Computed values

ZrSnSSe₃ (P3m1), (0001) biaxial strain, ε∥ = +2%, ε⊥ = 0 by LDA => E(ε) − E(0) 9.324 meV/atom, mean in-plane normal stress in the tension-positive convention 2.921 GPa
CoPd (P6̄m2) by PBE => net magnetic moment μ 1.1 Bohr magnetons per atom; vs experiment: CoPd (alloy, Fm-3m): saturation moment per atom 1.165 μB (magnetic induction)
Fe₃Pt₂Ni₃ (Pmmm) by r²SCAN => near-Fermi-level density of states (DOS, window half-width ≈ 0.2 eV) 0.515 states/eV per atom, spin polarization P close to the Fermi level -42.10 %, largest on-site spin moment 3.174 μB
CoNiAl (Cm), biaxial ε∥ = -1%, (001) plane by PBE => near-Fermi-level density of states (DOS, window half-width ≈ 0.2 eV) 0.929 states/eV per atom, spin polarization P close to the Fermi level -34.02 %, largest on-site spin moment 0.679 μB, E(ε) − E(0) 2.073 meV/atom, mean in-plane normal stress in the tension-positive convention -2.578 GPa
Ge₄S₂TeSe (Pm) by HSEsol => theoretical direct gap Eg,dir 1.204 eV
Pd₂InSb (P2₁), 4 GPa by PBE => a 5.277 Å, cell parameter along the b axis 5.347 Å, c 5.270 Å, mass per unit volume 10.04 g cm⁻³, mean NN distance 2.782 Å, mean first-shell distance at the Pd site 2.981 Å
Hf₅Ga₃ (P6₃/mcm), (0001) biaxial strain, ε∥ = +2.4%, ε⊥ = 0 by r²SCAN => theoretical bandgap energy 0.0 eV
PdSn (Pnma), biaxial ε∥ = +1%, (010) plane by LAK => near-Fermi-level density of states (DOS, window half-width ≈ 0.2 eV) 0.219 states/eV per atom
Ag₃Ga₃Sn₂ (Pmm2) by PBE => a 4.620 Å, cell parameter along the b axis 5.864 Å, c 6.182 Å, mass per unit volume 7.637 g cm⁻³, mean NN distance 2.891 Å, minimum distance from Sn to its nearest neighbors 2.982 Å
H₂MnO₂, 2D slab, strained -1% along both in-plane axes by HSE06 => net magnetic moment μ 1.0 Bohr magnetons per atom
MgCd₂Te₃ (P3m1) by PET-OMAD-S (machine-learned potential) => formation energy per atom -0.5 eV per atom
TiRu₃Al₆ (Amm2), biaxial ε∥ = -1%, (010) plane by r2SCAN+rVV10 => near-Fermi-level density of states (DOS, window half-width ≈ 0.2 eV) 0.345 states/eV per atom